First-principles data

1. Pb2 Se1 Sn2 Te3 [I4/mmm, no. 139]: PET-OMAD-S (machine-learned potential) (remark: without LO-TO splitting) highest optical phonon frequency at Γ 120 cm^-1
2. Al2 Co3 Ta1 [P4/mmm, no. 123]: MACE-MPA-0 (machine-learned potential) (remark: without LO-TO splitting) highest optical phonon frequency at Γ 341 cm^-1
3. Br2 Cl4 Rb2 Te1 [I4/mmm, no. 139]: PET-MAD-S 1.6 (machine-learned potential) (remark: without LO-TO splitting) highest optical phonon frequency at Γ 273 cm^-1
4. Al1 In1 O3 [R3c, no. 161]: MACE-MPA-0+D3(BJ) (machine-learned potential) (remark: without LO-TO splitting) highest optical phonon frequency at Γ 673 cm^-1
5. Sr2AgAl [P21/m]: DFT-PBEsol (remark: without LO-TO splitting) highest optical phonon frequency at Γ 242 cm^-1
6. Ge1 Si1 [P-6m2, no. 187]: GFN1-xTB (tight binding) (remark: without LO-TO splitting) highest optical phonon frequency at Γ 371 cm^-1; vs experiment: Si0.5Ge0.5 (diamond-type random alloy, Fd-3m): highest zone-centre phonon 490 cm⁻¹ (film, 300 K, Raman scattering)
7. O4 Pt1 Se1 [Cmcm, no. 63]: CHGNet 0.3.0 (machine-learned potential) (remark: without LO-TO splitting) highest optical phonon frequency at Γ 678 cm^-1
8. Ge3 Mo1 V4 [I4/mcm, no. 140]: PET-MAD-S 1.6 (machine-learned potential) (remark: without LO-TO splitting) highest optical phonon frequency at Γ 350 cm^-1
9. Ag5 Co6 Ir1 [Cmmm, no. 65]: SevenNet-l3i5 (machine-learned potential) (remark: without LO-TO splitting) highest optical phonon frequency at Γ 242 cm^-1
10. MnAg5 [Cmmm]: DFT-PBEsol (remark: without LO-TO splitting) highest optical phonon frequency at Γ 185 cm^-1
11. At2 Cl1 Y1 [R3m, no. 160]: PET-MAD-S 1.6+D3(BJ) (machine-learned potential) (remark: without LO-TO splitting) highest optical phonon frequency at Γ 266 cm^-1
12. As1 Sc4 Se3 [Cmmm, no. 65]: SevenNet-l3i5 (machine-learned potential) (remark: without LO-TO splitting) highest optical phonon frequency at Γ 228 cm^-1